First-principles data

| Crystal | Space group | Case | Functional | Remark | Result | experimental value |
|---|---|---|---|---|---|---|
| ordered Hf0.5Zr0.5B2 | Pmmm | - | DFT (r2SCAN) | without LO-TO splitting | highest phonon wavenumber at q = 0 (without LO–TO splitting) 807 cm⁻¹ | - |
| Co2 Eu1 P2 | I4/mmm | - | hybrid DFT (HSE06) | - | calculated E_gap 0.00 eV | band gap = 0 eV (a metal, no gap) |
| gray Se | - | (0001) in-plane biaxial strain of -1% | r²SCAN+D3(BJ) | - | unit-cell edge length a 4.273 Å; density ρ 4.932 g cm⁻³; strain perpendicular to the (0001) plane 0.462 % | unstrained Se (hexagonal, P3121): a = 4.36 Å (298 K); unstrained Se (metallic, P3121): density = 4.79 g/cm³ (298 K) |
| Cu1 Ga2 Pt1 Ti2 | P-6m2 | - | DFT (PBEsol) | - | basal-plane resistivity scaling figure of merit (ρ0λ) 21.13 10⁻¹⁶ Ω m²; out-of-plane (c-axis) ρλ product 4.402 10⁻¹⁶ Ω m²; Poisson's ratio (Hill) 0.312; longitudinal wave velocity of the polycrystalline aggregate 5.151 km s⁻¹; transverse wave speed cT in a polycrystalline solid 2.690 km s⁻¹; θD^el 367.0 K | - |
| F2 O6 P2 Ti1 | P-3m1 | - | rVV10 | - | softest optical mode frequency at q = 0 (negative if unstable) -56.21 cm⁻¹ | - |
| Hf1 P2 Sn3 Zr4 | Fmmm | - | hybrid DFT (HSE06) | - | calculated E_gap 0.00 eV | - |
| C1 Ga1 La3 | Pm-3m | in the Gd3GaC lattice | PET-OMat-S (machine-learned potential) | without LO-TO splitting | highest phonon wavenumber at q = 0 (without LO–TO splitting) 202 cm⁻¹ | - |
| C1 Ge1 Si1 | P3m1 | -3% axial strain in the [0001] direction | DFT (r2SCAN) | doubtful | strain energy per atom 10.76 meV per atom | - |
| Al3 Ga3 In1 P4 Sb3 | Cm | (001) in-plane biaxial strain of +1.5% | hybrid DFT (HSE06) | - | calculated Eg^dir 1.028 eV; strain energy per atom 4.309 meV per atom; average in-plane stress (tensile positive) 1.852 GPa | - |
| Al1 As1 | - | -3% axial strain in the [110] direction | CHGNet 0.3.0 (machine-learned potential) | - | volume 23.4 A^3/atom | unstrained Al1 As1 (F-43m): volume = 22.67 Å³/atom (diffraction) |
| Cr1 W4 | I4/m | - | DFT (PBEsol) | - | elastic tensor component C33 530.5 GPa; elastic tensor component C44 132.3 GPa; Poisson's ratio (Hill) 0.301; longitudinal wave velocity of the polycrystalline aggregate 5.336 km s⁻¹; transverse wave speed cT in a polycrystalline solid 2.845 km s⁻¹; θD^el 384.8 K | - |
| PbHgSSe | P3m1 | - | PET-OMAD-S (machine-learned potential) | - | bulk modulus B 46 GPa | - |
| ordered EuRh2As0.5P1.5 | Amm2 | - | hybrid DFT (HSE06) | doubtful: the cell isn't fully relaxed | mean density of states in a window of roughly ±0.2 eV centred on EF 0.381 states/eV per atom; spin polarization near the Fermi level 22.14 %; largest local spin magnetic moment μ_spin 6.889 μ_B | - |
| In1 Mg2 Zr1 | P4/mmm | - | SOGGA11 | - | mean density of states in a window of roughly ±0.2 eV centred on EF 0.521 states/eV per atom; mean magnitude of the group velocity on the Fermi surface 4.293 10⁵ m/s; Voigt–Reuss–Hill shear modulus 39.23 GPa; modulus of elasticity (Hill average) 95.86 GPa; elastic tensor component C11 97.72 GPa; elastic tensor component C12 52.44 GPa | - |
| ordered PtSe1.5S0.5 | P2/m | - | rVV10 | - | mean density of states in a window of roughly ±0.4 eV centred on EF 0.205 states/eV per atom; highest Γ-point phonon frequency of the simulation cell 296.2 cm⁻¹; energy of mixing ΔE_mix (reference states: PtS2 and PtSe2, both in space group R-3m) 4.584 meV per atom | - |
| Ca3 Ga1 N1 | Pm-3m | - | DFT (PBEsol) | - | bulk modulus B 54 GPa | - |
| PdAgN2 | P63/mmc | - | MACE-MPA-0 (machine-learned potential) | - | elastic tensor component C44 33.86 GPa; Poisson's ratio (Hill) 0.359; longitudinal wave velocity of the polycrystalline aggregate 4.979 km s⁻¹; transverse wave speed cT in a polycrystalline solid 2.336 km s⁻¹; θD^el 331.5 K | - |
| ZnGa2SnO6 | P-3m1 | - | PET-MAD-S 1.6+D3(BJ) (machine-learned potential) | - | Voigt–Reuss–Hill shear modulus 43.52 GPa; modulus of elasticity (Hill average) 109.7 GPa; elastic tensor component C11 278.1 GPa; elastic tensor component C12 122.3 GPa; elastic tensor component C13 35.66 GPa; elastic tensor component C33 43.52 GPa | - |
| Al1 Ga3 Lu1 Ti2 | Fmm2 | - | DFT (LDA) | doubtful: it includes the strain energy of another functional's geometry | formation energy -0.54 eV per atom | - |
| Al2 Ru3 W1 | P4/mmm | (100) in-plane biaxial strain of +2% | hybrid DFT (HSE06) | - | softest optical mode frequency at q = 0 (negative if unstable) 106.2 cm⁻¹ | - |
| Br4 Cs3 Fr1 | Cmmm | -2.25% (010) biaxial strain, out-of-plane dimension fixed | DD-RSH-CAM | - | calculated Eg^dir 7.460 eV | - |
| O2 S1 Se1 Sn1 Sr2 | Cm | (100) in-plane biaxial strain of +0.5% | DFT (r2SCAN) | - | total (electronic + ionic) dielectric constant 18.4 | - |
| In10 N1 P1 | P2/m | - | DFT (PBEsol) | - | volume 23.3 A^3/atom | - |
| Ti3Au | I4/mmm | on the lattice of Ti3Cu | DFT (LDA) | doubtful | mean magnitude of the group velocity on the Fermi surface 1.905 10⁵ m/s | - |